formula; space group; case; method; result; measured
LaScInN3; Imm2; -; PBEsol; elastic Debye temperature θD 324.5 K; -
hexagonal Gd2O3; P-3m1; +2.4% uniaxial strain along [0001]; LDA; total magnetic moment per atom 2.80 μB/atom; -
disilicon dinitride oxide (Si2N2O); Cmc21; (001) biaxial strain, ε = -1%; PBEsol; "longest O bond length in the first coordination shell 1.629 Å; lattice strain perpendicular to the (001) planes 0.173 %"; -
GaInPAs; R3m; -; PBEsol; mean atomic volume 24.1 Å^3/atom; -
GeSi2; C2/m; -; GW (G0W0@PBEsol); calculated band-gap energy 0.96 eV; -
ZrTi2Cr2N5; R3m; +1% uniaxial strain along [0001]; PET-OMat-S (machine-learned potential); mean atomic volume 9.8 Å^3/atom; -
molybdenum(IV) selenide (MoSe2); -; nanosheet, in-plane strain: +1%, biaxial; LAK; "strain energy per atom 2.547 meV per atom; average in-plane stress (tensile positive) 1.327 N/m"; -
h-boron nitride; P63/mmc; uniaxial strain ε = +2.4% along [11-20]; rev-vdW-DF2; mean atomic volume 9.2 Å^3/atom; unstrained BN (P63/mmc): volume 9.04 Å³/atom (diffraction)